Simulation summary

SevenNet-0 (machine-learned potential) gives Heusler VNi₂Sn [Fm3̄m, No. 225] a volume of 13.8 Å³/atom. Measurements on it find a volume of 13.74 Å³/atom (diffraction).